Simulation summary

Task: estimate the PBEsol result for orthorhombic ordered Al0.5In0.25Ga0.25Te [I222].
Answer: highest zone-centre vibration of the computed cell 302.9 cm⁻¹

Task: estimate the LDA result for an ultrathin sheet of tetragonal PbZnO2 [P4mm] (3 layers).
Answer: cleavage energy 0.70 J/m2

Q: What does optB86b-vdW give for monoclinic Ag5CuSn2 [Pm] (under +0.8% of biaxial strain in the (001) plane (on the ordered crystal's own axes))?
A: The density of states within about 0.4 eV of the Fermi level is 0.268 states/eV per atom.

Q: What does PBEsol give for the (11-20) trigonal Ti2Co2NiSi4 surface [P3m1] (7.5 Å film)?
A: The mean distance to the nearest neighbour is 2.299 Å, the distance between the film's outermost nuclei is 5.756 Å and the shortest distance between two atoms is 2.263 Å.

Q: What does PBEsol give for a neutral vacant nitrogen site (Va_N) (next to 1 In and 5 Sc) in tetragonal ordered Sc0.8In0.2N [I4/m] (30-atom cell, from the pure elements)?
A: The formation energy is 3.01 eV.

Q: What does LAK give for orthorhombic RuGeS [Pmn2_1]?
A: The calculated widest gap near the Fermi level is 0.885 eV and the calculated gap between filled and empty levels is 0.885 eV.

As measured, Fe (Im-3m) has an ordered moment of 2.18 μB (for Fe, net of 3d and 4s parts, neutron diffraction).
Q: What does PBEsol give for bcc Fe [Im-3m]?
A: The density of states within about 0.4 eV of the Fermi level is 0.937 states/eV per atom, the spin polarisation near the Fermi level is 34.69 % and the largest spin moment on one atom is 2.091 μB.

Experiment gives InSb (F-43m) an electron affinity of 4.4 eV.
Q: What does PBEsol give for the (10-10) wurtzite InSb surface (12.0 Å film)?
A: The electron affinity is 3.99 eV.

Q: What does PBE+D3(BJ) give for a neutral Bi vacancy (next to 3 Se and 3 Te) in Bi2Te2Se [R3m] (35-atom cell, from the pure elements) (remark: doubtful)?
A: The formation energy is 2.71 eV.

Task: estimate the r²SCAN result for a boron substitutional on carbon (B_C) in 3C-SiC [F-43m] (1 in 27).
Answer: lattice constant a 4.368 Å, mean distance from the doped site to its 4 nearest neighbours 1.936 Å and change in volume per atom 0.874 %

Q: What does PBE give for the (11-20) rhombohedral ordered Zr0.5Ti0.5N surface [R-3m] (7.8 Å film) (remark: doubtful)?
A: The density of states within about 0.2 eV of the Fermi level is 0.469 states/eV per atom.

Task: estimate the r²SCAN result for the (110) cubic Na3Bi surface (16.1 Å film).
Answer: surface energy 0.38 J/m2

Q: What does r2SCAN+rVV10 give for an ultrathin sheet of monoclinic MoSTe [Cm] (2 layers)?
A: The ionization potential is 5.14 eV.

Task: estimate the LDA result for the (110) B1 YN surface (6.9 Å film).
Answer: electron affinity 2.25 eV

Q: What does PBE give for monoclinic Zr3Si3N8 [C2]?
A: The density is 4.619 g/cm³, the mean distance to the nearest neighbour is 1.813 Å, the lattice constant a is 9.385 Å, the lattice constant b is 7.400 Å, the lattice constant c is 6.703 Å and the β of the conventional cell is 133.5 °.

Task: estimate the HSE06@PBE result for a sheet of W4SeS7 [R3m] (1 layer) (remark: doubtful).
Answer: ionization potential 5.83 eV

Task: estimate the LDA result for the (11-20) rhombohedral ordered AlP0.5Sb0.5 surface [R3m] (8.3 Å film).
Answer: electron affinity 4.35 eV

Task: estimate the PBE result for the (010) monoclinic ordered Ga0.75Al0.25N surface [Cm] (6.4 Å film).
Answer: electron affinity 3.93 eV

Experimentally, MgO (Fm-3m) has an ionisation energy of 9.1 eV (UPS).
Q: What does rSCAN give for the (001) surface of MgO [Fm-3m] (8.4 Å film)?
A: The ionization potential is 5.54 eV.

When Y (P63/mmc) is measured, the work function is 3.1 eV (photoelectric measurement).
Q: What does LDA give for the (0001) hexagonal close-packed Y surface (8.4 Å film)?
A: The work function is 3.62 eV.

Q: What does PET-OMat-S+D3(BJ) (machine-learned potential) give for trigonal ordered Al0.5Ga0.5Te0.5Se0.5 [P3m1]?
A: The formation energy is -0.43 eV/atom.

Q: What does r²SCAN give for S substituting for P in In4SbP3 [P-43m] (1 in 12)?
A: The lattice constant a is 6.083 Å, the mean distance from the doped site to its 4 nearest neighbours is 2.678 Å and the change in volume per atom is 0.767 %.

Task: estimate the r²SCAN result for Pt substituting for Co in fluorite-type CoSi2 [Fm-3m] (1 in 8).
Answer: density of states within about 0.4 eV of the Fermi level 0.285 states/eV per atom

Q: What does PBEsol give for the (110) tetragonal ordered Ga0.5Al0.5N surface [P4/mmm] (4.1 Å film)?
A: The ionization potential is 4.48 eV.